First-principles data

According to PBEsol, a free-standing 2D crystal of Nb<sub>2</sub>SnTe<sub>6</sub> has a formation energy of -0.3 eV/atom. According to PBEsol, a free-standing 2D crystal of BiCl<sub>3</sub> has an average nearest-neighbor distance of 2.720 Å, a thickness d from the bottommost to the topmost atom of 3.109 Å, a unit-cell edge length a of 6.998 Å and a mean distance between the chlorine site and the 2 closest atoms of 2.720 Å. According to PBE, NbV2Co4B7 [Cmcm] has a unit-cell edge length a of 3.092 Å, a b-axis lattice constant of 18.09 Å and a unit-cell edge length c of 8.801 Å. At the PBEsol level, monoclinic AlGa<sub>3</sub>N<sub>4</sub> [Pm] (remark: doubtful) shows a harmonic average of the effective mass of holes over crystal directions of 0.575 m_e. At the PBEsol level, orthorhombic Ni<sub>3</sub>Mn<sub>3</sub>Fe<sub>2</sub> [Pmmm] (remark: doubtful) shows a computed band gap E<sub>g</sub> of 0.0 eV. According to PBE, a free-standing 2D crystal of SnZrSe<sub>4</sub> has a density of states within about 0.2 eV of the Fermi energy of 0.224 states/eV per atom. According to PBEsol, orthorhombic Hg<sub>3</sub>SeTe<sub>2</sub> [C222<sub>1</sub>] has a formation energy of -0.2 eV/atom. At the rigid-ion Morse (force field) level, rhombohedral AlScO<sub>3</sub> [R32] (uniaxial [0001] strain of -1.2%) shows an energy difference ΔE with respect to the unstrained lattice of 1.324 meV atom⁻¹ and a stress along the uniaxial loading direction (positive for tension) of -3.479 GPa. According to PBE, ZrTi2VC4 [Pmmm] (-1.2% biaxial strain in the (001) plane) has a unit-cell edge length a of 3.061 Å, a b-axis lattice constant of 4.358 Å, a unit-cell edge length c of 6.255 Å, a density of 5.690 g/cm^3, an average nearest-neighbor distance of 2.140 Å and a d<sub>min</sub>(Ti–first shell) of 2.152 Å. At the PBEsol level, monoclinic Ni<sub>4</sub>GeSi<sub>3</sub> [P2<sub>1</sub>] (biaxially strained by -4.5% in the (001) plane) shows a density of states within about 0.4 eV of the Fermi energy of 0.272 states/eV per atom, an energy difference ΔE with respect to the unstrained lattice of 17.85 meV atom⁻¹ and an average in-plane stress (σ<sub>xx</sub> + σ<sub>yy</sub>)/2 (tensile > 0) of -5.636 GPa. According to RPBE, rock-salt HfC (biaxially strained by +1% in the (001) plane) has a V/N of 13 Å³/atom. According to r2SCAN, orthorhombic NbW [Cmmm] has a V/N of 17 Å³/atom. According to r2SCAN, wurtzite MgTe [P63mc] (-1% biaxial strain in the (0001) plane) has a harmonic average of the effective mass of holes over crystal directions of 0.541 m_e, an energy difference ΔE with respect to the unstrained lattice of 1.472 meV atom⁻¹ and an average in-plane stress (σ<sub>xx</sub> + σ<sub>yy</sub>)/2 (tensile > 0) of -0.688 GPa. Measurements on LiKSO4 (P63) find a = 5.146, c = 8.63 Å and a density of 2.393 g/cm³ (293 K). At the PBE level, hexagonal LiKSO<sub>4</sub> shows a unit-cell edge length a of 5.204 Å, a unit-cell edge length c of 8.801 Å, a density of 2.287 g/cm^3 and an average nearest-neighbor distance of 1.754 Å. According to PBEsol, orthorhombic SnSi<sub>2</sub>Ge<sub>3</sub> [Imm2] (uniaxial [010] strain of -3%) has a V/N of 23 Å³/atom. At the PBE level, BeTe [F-43m] shows a static relative permittivity of 9. According to PBE, anatase-type ZrO2 [I41/amd] (+1.5% biaxial strain in the (001) plane) has an energy difference ΔE with respect to the unstrained lattice of 4.899 meV atom⁻¹ and an average in-plane stress (σ<sub>xx</sub> + σ<sub>yy</sub>)/2 (tensile > 0) of 3.644 GPa. According to r2SCAN, NiZnSn2 [P-3m1] (-1% biaxial strain in the (0001) plane) has a DOS at E<sub>F</sub> of 0.377 states/eV per atom, a mean magnitude of the group velocity on the Fermi surface of 9.175 10⁵ m/s, an energy difference ΔE with respect to the unstrained lattice of 2.164 meV atom⁻¹ and an average in-plane stress (σ<sub>xx</sub> + σ<sub>yy</sub>)/2 (tensile > 0) of -1.839 GPa. According to PBEsol, orthorhombic Ni<sub>2</sub>CoFe [Pmmm] (biaxially strained by -3% in the (001) plane) has a unit-cell edge length a of 2.367 Å, a b-axis lattice constant of 3.443 Å, a unit-cell edge length c of 4.993 Å, a density of 9.472 g/cm^3, an average nearest-neighbor distance of 2.367 Å and a d<sub>min</sub>(Ni–first shell) of 2.367 Å. According to BLYP, rhombohedral Ge<sub>3</sub>Si<sub>3</sub>N<sub>8</sub> [R3] has an electron effective mass m* of 0.38 m_e. At the r²SCAN+D4 level, cubic BiAgLi<sub>2</sub> [F-43m] (uniaxial [001] strain of +1%) shows a density of states within about 0.2 eV of the Fermi energy of 0.020 states/eV per atom. Measurements on HgMn (Pm-3m) find an ordered moment of 3.7 μB (powder, for Mn, neutron diffraction). At the LDA (VWN) level, cubic HgMn [Pm-3m] shows a density of states within about 0.4 eV of the Fermi energy of 0.641 states/eV per atom and a maximum atom-resolved spin moment of 3.402 μ_B. Measurements on KBr (Fm-3m) find an optical gap of 6.7 eV (lowest absorption peak). At the GW (G₀W₀@PBEsol) level, B2 KBr shows a computed direct band gap of 6.781 eV. According to SevenNet-0+D3(BJ) (machine-learned potential), BiSbSeTe2 [P21/m] (remark: without LO-TO splitting) has a top zone-centre optical mode of 169 1/cm. According to PBEsol, Hf3ZrO8 [P-4m2] (+0.75% biaxial strain in the (100) plane) has a computed direct band gap of 4.315 eV. According to r2SCAN, Sc2O3 [Pbcn] (on the lattice of Y2O3) has an average nearest-neighbor distance of 2.136 Å and a mean distance between the scandium site and the 6 closest atoms of 2.281 Å. According to r2SCAN, tetragonal RuZr<sub>2</sub>Sr<sub>3</sub>O<sub>9</sub> [P4/mmm] has a formation energy of -3.0 eV/atom. Experiment gives Ge (Fd-3m) a bulk modulus of 77.2 GPa. At the r2SCAN level, diamond-cubic Ge [Fd-3m] shows a bulk modulus of 73 GPa. According to r2SCAN, tetragonal YLaMgO<sub>4</sub> [I4mm] (with the lattice vectors of MgLaScO<sub>4</sub>) has a harmonic average of the effective mass of holes over crystal directions of 2.336 m_e. According to PBE, monoclinic SnSi<sub>5</sub>Ge<sub>6</sub> [Pm] has a formation energy of 0.1 eV/atom. According to r2SCAN, orthorhombic PbTiBa<sub>2</sub>O<sub>6</sub> [Amm2] (biaxially strained by -0.75% in the (001) plane) has a V/N of 14 Å³/atom. According to PET-OMat-S (machine-learned potential), rhombohedral Sn<sub>2</sub>Co<sub>3</sub>Pd<sub>3</sub> [R-3m] has a lowest zone-center optical phonon frequency (negative if imaginary) of 57.87 1/cm.